Calculated properties

At the HSE06 level, NiSnBr6 in P-31c (remark: without spin-orbit coupling) shows a smallest HSE06 direct gap between the first and second conduction bands near the band edge (up to 5 eV) of 0.04 eV and a HSE06 mean in-plane electron mass m*∥ of 1.29 m_e.

At the anisotropic Eliashberg theory in r2SCAN level, CuAl2Se4 in I-4 (spin-orbit: if heavy) shows a superconducting transition temperature from anisotropic Eliashberg theory in r2SCAN, including any correction for spin-orbit coupling of 1.2 K.

At the HSE06+D3 level, stannite CdCu2SiTe4 shows a ΔHf of -0.22 eV atom⁻¹.

According to r2SCAN, Cl12NSc7 in R-3, No. 148 has a ΔHf of -2.23 eV atom⁻¹.

At the r2SCAN+U level, Mg2Mo3O8 in P63mc shows a volume of 11.0 Å³/atom. In the lab, it shows a volume of 10.93 Å³/atom (293 K, diffraction).

According to r2SCAN, As4NaRh6 in P-6m2, No. 187 has an ωp,mid/ωp,max (principal values) of 1, a solar absorptivity of a planar surface of 46 %, a visible light transmission (VLT) at 10 nm film thickness of 23 %, a plasmonic figure of merit −ε′/ε″ at 633 nm of 0.00, a reflectance (633 nm) of 51 % and a reflectance difference between polarizations at 633 nm of 3 points.

At the r2SCAN+rVV10 level, PSbSc2 in P63/mmc, No. 194 shows a rigidity modulus of 52 GPa and an E of 130 GPa.

According to AMSET without the carriers' screening of phonons (r2SCAN's bands fitted to HSE06's, with spin-orbit coupling), monoclinic BiO3Sr has a relative contribution of polar optical phonons to electron scattering in the pure crystal at 600 K of 99 %, a ratio of the maximum n-type power factor along the best axis to the worst-axis power factor at the same carrier concentration (AMSET, 600 K) of 1.3, an AMSET power factor at 600 K and optimal electron doping along the most favourable axis of 5.9 μW/(cm K²), an electron conductivity σn at 600 K (10¹⁹ electrons/cm³, AMSET) of 33 S/cm and an AMSET carrier mobility at an n-type doping level of 10¹⁹ cm⁻³ and T = 600 K of 21 cm²/Vs.

According to r2SCAN, Au3MnPd4 in I4/mmm, No. 139 has an ωp,mid/ωp,max (principal values) of 1, a solar absorptivity of a planar surface of 36 %, a visible light transmission (VLT) at 10 nm film thickness of 23 %, a plasmonic figure of merit −ε′/ε″ at 633 nm of 0.29, a reflectance (633 nm) of 60 % and a reflectance difference between polarizations at 633 nm of 0 points.

According to r2SCAN, the dihafnium nitride(101) surface in Pnnm, No. 58 has an E_vac − EF of 3.17 eV.

At the DD-RSH-CAM with spin-orbit coupling level, GeSiS4 in I-4 shows a calculated band gap of 4.33 eV.

According to r2SCAN, NaCl-type scandium monoselenide has a net spin moment of 0.00 Bohr magnetons per atom.

According to r2SCAN, the Ga2Ta(114) surface in I41/amd, No. 141 has an E_vac − EF of 4.50 eV.

At the r2SCAN level, Ti2Zr in P6/mmm, No. 191 shows a ΔHf of 0.03 eV atom⁻¹.

At the r2SCAN level, the (10-11) surface of CrAs in P63/mmc shows a surface energy of 1.40 J/m^2.

According to Eliashberg theory (on r2SCAN's linear response, with PBEsol's spin-orbit correction), GaHf2 in I4/mcm, No. 140 has an intrinsic coherence length ξ0 (r²SCAN, SOC-corrected where applicable) of 214 nm, a twice the first moment of the Eliashberg function α²F(ω) of 116 meV² and a logarithmic average phonon frequency ω_log in r2SCAN, including any spin-orbit correction of 12.6 meV.

At the r2SCAN+rVV10 level, Cs2Mg2Te3 in C2/m, No. 12 shows a ΔHf of -1.21 eV atom⁻¹.

At the r2SCAN+U level, B4NbNi11O20 in Pmc21, No. 26 shows a rigidity modulus of 79 GPa and an E of 206 GPa.

At the r2SCAN+rVV10 level, the wurtzite indium antimonide(10-10) surface shows a surface energy of 0.48 J/m^2.

According to r2SCAN+rVV10, the BaBr3Cs(12-32) surface in R3c, No. 161 has a surface energy of 0.28 J/m^2.

According to HSE06, sodium disilicate in Ccc2, No. 37 has a calculated smallest direct band-gap energy Eg,dir of 6.29 eV, a ρ_calc of 2.43 g/cm³ and a formation energy ΔEcp relative to the most competing phases of 11 meV atom⁻¹. Experimentally, Na2Si2O5 (amorphous) has a density of 2.49 g/cm³.

At the HSE06 level, As4MgSn2Zn in I-4, No. 82 shows a calculated band gap of 0.98 eV.

According to r2SCAN+rVV10, ZrHSe in P-6m2 has a rigidity modulus of 55 GPa and an E of 143 GPa.

At the r2SCAN level, beta-Nb2C in P-31m shows a ρ_calc of 7.80 g/cm³, a formation energy ΔEcp relative to the most competing phases of 21 meV atom⁻¹, a cohesive energy per atom of 7.40 eV atom⁻¹ and a density of states at the Fermi level of 0.37 per eV per atom. In the lab, Nb2C (hexagonal) shows a density of 7.8 g/cm³ (298 K). In the lab, Nb2C (hexagonal, P63/mmc) shows a cohesive energy of 8.1 eV per atom (atomization energy from thermochemical data at 298 K).